Calculated properties

compound	symmetry	system	method	calculated E$_g$ (direct) [eV]	expt.
cubic BaF2	Fm-3m	(111) surface, 14.4 Å film	HSE06@PBE	8.082	bulk BaF2 (fluorite, Fm-3m): smallest direct gap 11.0 eV (single crystal, Γ15-Γ1 interband transition, above exciton peak, reflection spectra)
In3AsSb2	Imm2	(100) surface, 9.2 Å film	PBEsol+D3	0.785	-
AgLiCl2	R-3m	(10-10) surface, 8.6 Å film	HSE03	3.080	-
CsCl	-	(110) film, about 8 Å thick, with Tl for the outermost Cs	DFT-r2SCAN	3.279	-
MgZn4S5	-	(11-20) film, about 8 Å thick (on the ordered crystal's own axes), with O for the outermost S	revPBE	1.815	-
wurtzite-derived ZnSiN$_2$ (010) surface	-	9.5 Å film	PBE+D3(BJ)	2.611	-
A-type Y$_2$O$_3$ (11-20) surface	-	11.0 Å film	HSE06@PBE	4.303	bulk Y2O3 (cubic, Ia-3): band gap 5.6 eV
hexagonal Ca$_2$SbBr (11-20) surface	No. 187	5.3 Å film	HSE06@PBE	2.218	-
rutile TiO2	P42/mnm	(100) surface, 11.5 Å film	DFT-PBE	2.139	bulk TiO2 (rutile, P42/mnm): smallest direct gap 3.2 eV
InGaS3	R32	(10-10) surface, 3.7 Å film	DFT-PBEsol	1.882	bulk InGaS3 (P61): band gap 2.73 eV (imaging spectroscopic ellipsometry)
FeOCl-type ZrNBr	-	freestanding sheet, 2 layers	HSE06@PBE	3.135	-
Ge5Si	P3m1	-	DFT-HSE06	0.810	-
orthorhombic GaAl$_2$As$_3$ (100) surface	No. 44	6.1 Å film	HSE06@PBE	1.371	-
Na3Li3Sb2	P3m1	-	HSE06@PBE	1.510	-
trigonal Zn$_2$SeS (11-20) surface	No. 156	9.7 Å film	PBE0+D3(BJ)-ATM	3.961	-
thortveitite-type In$_2$Ge$_2$O$_7$ (110) surface	No. 12	5.3 Å film	PBEsol+D3	1.611	bulk In2Ge2O7 (C2/m): band gap 4.43 eV